DFT results

CdZnO2 (P3m1) / HSE06 / computed direct gap Eg,dir 1.453 eV
rhombohedral GaAlO₃ (R3m) / PBE (remark: doubtful: it includes the strain energy of another functional's geometry) / formation enthalpy -2.3 eV atom⁻¹
trigonal InGaN₂ (P3m1), fixed InAlN₂ cell / GW (G0W0@PBE) / computed direct gap Eg,dir 1.048 eV [experiment: In0.5Ga0.5N (alloy, wurtzite, P63mc): band gap = 1.75 eV (film, 295 K, optical absorption)]
tetragonal Hf₂HF (P4̄m2), pressure: 6 GPa / MACE-MPA-0 (machine-learned potential) / volume 14 Å^3/atom
orthorhombic ZnNi₂O₄ (Imma) / MACE-MPA-0 (machine-learned potential) (remark: doubtful) / volume 10 Å^3/atom
tetragonal NaI (sodium iodide) (I4₁/amd) / HSE06@PBE / computed electronic band gap 3.5 eV [experiment: NaI (Fm-3m): band gap = 5.9 eV (at an uncertain temperature)]
rhombohedral Ta₃V₃GaGe (R3) / r²SCAN (remark: doubtful: it includes the strain energy of another functional's geometry) / formation enthalpy -0.2 eV atom⁻¹
Si2P2O (Cmc21), +2% biaxial strain in the (001) plane, other dimensions held / TPSS / directionally averaged hole effective mass (harmonic mean) 1.016 m0
tetragonal InAlP₂ (P4̄m2), uniaxial strain ε = +2% along [001] / PBEsol / volume 23 Å^3/atom
hexagonal CuZnO₂ (P6̄m2) / MACE-MPA-0 (machine-learned potential) / lowest optical phonon frequency at Γ (imaginary shown as negative) 124.9 1/cm
Pb2HfTiO6 (R3m) / r2SCANh / computed direct gap Eg,dir 4.024 eV
CoCuIn2 (P4/mmm) / SevenNet-0 (machine-learned potential) (remark: not the ground state; doubtful: it relaxed to a cell whose proportions differ from the given one's by over 8%) / G_VRH 18.33 GPa / Young's modulus (Voigt–Reuss–Hill average) 52.13 GPa / C11 123.0 GPa / C12 108.5 GPa / C13 104.7 GPa / C33 125.6 GPa